First-principles data

Ir$_{2}$FeW(100) surface in I4/mmm (d$_{slab}$ = 3.8 Å) was studied in LDA+SOC, where its E$_{vac}$ − E$_{F}$ equals 5.29 eV.
The (100) surface of ScNiSi3 in Cmmm (5.7 Å film) was studied in BEEF-vdW, where its E$_{vac}$ − E$_{F}$ equals 4.79 eV.
Within DFT-PBEsol, the (110) surface of MgIrCoAl in F-43m (4.2 Å film) is found to have an E$_{vac}$ − E$_{F}$ of 3.84 eV.
Within DFT-PBEsol, Al$_{2}$Cu$_{4}$TiSc(110) surface in I4$_{1}$/amd (d$_{slab}$ = 10.7 Å) is found to have an E$_{vac}$ − E$_{F}$ of 4.21 eV.
Within DFT-PBEsol, CuPd$_{2}$Zr(100) surface in I4/mmm (d$_{slab}$ = 5.9 Å) is found to have an E$_{vac}$ − E$_{F}$ of 4.27 eV.
Within rev-vdW-DF2, a nanosheet of 4H(a)-tantalum diselenide (2L) is found to have an E$_{vac}$ − E$_{F}$ of 5.67 eV. Experiment gives TaSe2 (P63/mmc) a work function of 5.5 eV (film, 4 layers, in-situ ultraviolet photoemission).
Within DFT-PBEsol, RhLaSiN(100) surface in P4/nmm (d$_{slab}$ = 7.9 Å) is found to have an E$_{vac}$ − E$_{F}$ of 3.30 eV.
Within MS1, the (010) surface of Sc2ZrNiAu2Al3 in Amm2 (18.7 Å film) is found to have an E$_{vac}$ − E$_{F}$ of 3.75 eV.
The (10-10) surface of La3Pd2NiSn3 in P-62m (19.7 Å film) was studied in DFT-r2SCAN, where its E$_{vac}$ − E$_{F}$ equals 2.66 eV.
Zn$_{3}$CoTi$_{4}$(110) surface in P4/mmm (d$_{slab}$ = 10.7 Å) was studied in DFT-r2SCAN (remark: doubtful), where its E$_{vac}$ − E$_{F}$ equals 4.21 eV.
Fe$_{7}$Mn(010) surface in Cmmm (d$_{slab}$ = 5.9 Å) was studied in DFT-PBEsol (remark: doubtful), where its E$_{vac}$ − E$_{F}$ equals 5.04 eV.
InPt$_{2}$Ca$_{2}$(100) surface in C2/c (d$_{slab}$ = 4.8 Å) was studied in optB88-vdW, where its E$_{vac}$ − E$_{F}$ equals 3.30 eV.
Within DFT-PBEsol, IrNbSr(100) surface in P4/nmm (d$_{slab}$ = 4.5 Å) is found to have an E$_{vac}$ − E$_{F}$ of 2.55 eV.
The (001) surface of Rh5NiIn6 in P2/m (13.7 Å film) was studied in DFT-HSE06 (remark: doubtful: the k-mesh, or the interpolation on it, may be too coarse), where its E$_{vac}$ − E$_{F}$ equals 4.59 eV.
Within DFT-PBEsol, a (0001) slab of Ni$_{9}$Pt$_{2}$Mn (roughly 12 Å in thickness, a {111} face of the cubic parent, outermost nickel substituted with cobalt) is found to have an E$_{vac}$ − E$_{F}$ of 5.29 eV.
Within rMS-RPBEl, Mn$_{2}$TaGe(110) surface in Fm-3m (d$_{slab}$ = 10.4 Å) is found to have an E$_{vac}$ − E$_{F}$ of 4.37 eV.
Ga$_{4}$Mn$_{2}$Y(101) surface in I4/mmm (d$_{slab}$ = 8.0 Å) was studied in r2SCAN+rVV10, where its E$_{vac}$ − E$_{F}$ equals 4.60 eV.
A sheet of TiS5 in Cmcm (1 layer) was studied in DFT-r2SCAN (remark: doubtful), where its E$_{vac}$ − E$_{F}$ equals 5.23 eV.
Within DFT-r2SCAN, the (110) surface of LiBa2RuO6 in Fm-3m (11.3 Å film) is found to have an E$_{vac}$ − E$_{F}$ of 5.06 eV.
The (001) surface of CrCo2 in Cmcm (5.9 Å film) was studied in DFT-r2SCAN (remark: doubtful), where its E$_{vac}$ − E$_{F}$ equals 5.01 eV.
Within vdW-DF3-opt1, IrGe$_{4}$(001) surface in Ccce (d$_{slab}$ = 11.4 Å) is found to have an E$_{vac}$ − E$_{F}$ of 4.60 eV.
Ir$_{2}$RhTe$_{6}$(100) surface in C2/m (d$_{slab}$ = 10.0 Å) was studied in HISS, where its E$_{vac}$ − E$_{F}$ equals 5.06 eV.
PdCoFeMn(110) surface in P4mm (d$_{slab}$ = 3.8 Å) was studied in DFT-HSE06 (remark: doubtful), where its E$_{vac}$ − E$_{F}$ equals 4.50 eV.
Within DFT (LDA), Cu$_{6}$Ag(110) surface in Immm (d$_{slab}$ = 10.5 Å) is found to have an E$_{vac}$ − E$_{F}$ of 5.10 eV.